Calculated properties

In the lab, unstrained CdS (sphalerite, F-43m) shows a band gap of 2.4 eV. Within HSE06@PBE, zinc-blende cadmium sulfide (+3% biaxial strain in the (111) plane) is found to have a calculated VBM–CBM gap of 1.67 eV. When SbTaO4 (phase not stated) is measured, the band gap is 3.7 eV (powder). SbTaO4 (Cmmm, No. 65) was studied in DFT-PBEsol, where its calculated VBM–CBM gap equals 0.76 eV. BaSrZr2O6 (R3m) (+2.25% biaxial strain in the (0001) plane) was studied in HSE06@PBE, where its calculated VBM–CBM gap equals 4.89 eV. Within DFT-HSE06, Na3Cl2Br (P-6m2, No. 187) is found to have a calculated VBM–CBM gap of 5.01 eV. Within PBE+D3(BJ), GeSi3O8 (C2/m, No. 12) (+1% uniaxial strain along [001]) is found to have a calculated VBM–CBM gap of 3.98 eV. Pb3HfTi2O9 (Pmm2, No. 25) was studied in SCAN, where its calculated VBM–CBM gap equals 2.43 eV. Experimentally, MgZnO2 (alloy, P63mc) has a band gap of 4.5 eV (film). MgZnO2 (R-3m, No. 166) was studied in GW (G₀W₀@PBE), where its calculated VBM–CBM gap equals 4.53 eV. Within DFT-PBE, Zn2GeSiN4 (Pc, No. 7) is found to have a calculated VBM–CBM gap of 2.73 eV.